We ran vdW-DF-cx on orthorhombic palladium monogermanide and found that its volume is 16.1 Å³/atom. In experiments on it, the volume is 15.75 Å³/atom (diffraction).

When CuAgGa₂O₄ (P3m1) (2 + 2 superlattice) is calculated with MACE-MPA-0 (machine-learned potential), the volume is 13.2 Å³/atom.